the RPA on the volume (on PBEsol's orbitals) run on thallium telluride Tl2Te3 [C2/c, #15] finished: V_RPA = 33.38 Å^3/atom [expt.: Tl2Te3 (Cc): volume = 32.91 Å³/atom (diffraction)]